Computed values

With r2SCAN+rVV10, we obtain for CRe2 in P6_3/mmc an energy of formation of -0.10 eV/atom.
With r2SCAN+U, we obtain for O2-LiCoO2 in P63mc an energy of formation of -1.68 eV/atom. As measured, LiCoO2 (R-3m) has a formation enthalpy of -1.757 eV/atom (powder, 298 K, high-temperature oxide melt drop solution calorimetry).
Calculations on Br2ClK in P4/nmm with DFT-r2SCAN yield an energy of formation of -1.12 eV/atom.
With DFT-r2SCAN, we obtain for Li3Fe2O5 in C2/m an energy of formation of -1.90 eV/atom.
Calculations on F5In3Pb in R32 with optB86b-vdW yield an energy of formation of -1.93 eV/atom.
With DFT-r2SCAN, we obtain for BaBr3ClPb in Pmc2_1 an energy of formation of -1.90 eV/atom.
Calculations on Ba3CuSb3Zn in R3 with DFT-r2SCAN yield an energy of formation of -0.95 eV/atom.
Calculations on BaIn2O4 in Fd-3m with DFT-r2SCAN yield an energy of formation of -2.10 eV/atom.
With DFT-r2SCAN, we obtain for Cl4Mg5Na4Se5 in Pmn2_1 (non-spin-polarized) an energy of formation of -1.70 eV/atom.
Calculations on Hg2GeSe4 in Pc with r2SCAN+rVV10 yield an energy of formation of -0.29 eV/atom.
With r2SCAN+rVV10, we obtain for Ba2HfNbO6 in P4/mmm an energy of formation of -3.43 eV/atom.
With DFT (LDA), we obtain for O4TiZr in Pca2_1 an energy of formation of -3.61 eV/atom. As measured, O4TiZr (Pbcn) has a formation enthalpy of -2024.1 kJ/mol (298 K).
With r2SCAN+rVV10, we obtain for CO5Pb3 in P2_1/m an energy of formation of -1.42 eV/atom. Experiment gives CO5Pb3 (Pnma) a formation enthalpy of -273 kcal/mol, or -1.32 eV/atom (298 K).
With r2SCAN+rVV10, we obtain for Al4Br12Rb3Sb in I23 an energy of formation of -1.43 eV/atom.
Calculations on Mo4Nb3Pd in Im-3m with rev-vdW-DF2 yield an energy of formation of -0.01 eV/atom.
Calculations on 1T-Te2Ti with DFT (LDA) yield an energy of formation of -0.72 eV/atom. In experiments on it, the formation enthalpy is -50.9 kcal/mol, or -0.736 eV/atom.
With DFT-r2SCAN, we obtain for Al2Li2Si in Fdd2 an energy of formation of -0.04 eV/atom.
Calculations on LiSe2Y in R-3m (non-spin-polarized) with r2SCAN+rVV10 yield an energy of formation of -1.96 eV/atom.
Calculations on AlGeLi in P4/nmm with DFT-r2SCAN yield an energy of formation of -0.27 eV/atom.
With r2SCAN+D4, we obtain for ClF5H4 in Cm an energy of formation of -1.38 eV/atom.
Calculations on rhombohedral perovskite CoLaO3 with r2SCAN+U yield an energy of formation of -2.55 eV/atom. Measurements on it find a formation enthalpy of -1232 kJ/mol (powder, 298.15 K, acid solution calorimetry).
Calculations on FHSr in P4/nmm with optB86b-vdW yield an energy of formation of -2.35 eV/atom.
With r2SCAN+rVV10, we obtain for Heusler Ru2NbGa in Fm-3m an energy of formation of -0.59 eV/atom.
With DFT-r2SCAN, we obtain for Pd2S3Tl in Pmm2 an energy of formation of -0.32 eV/atom.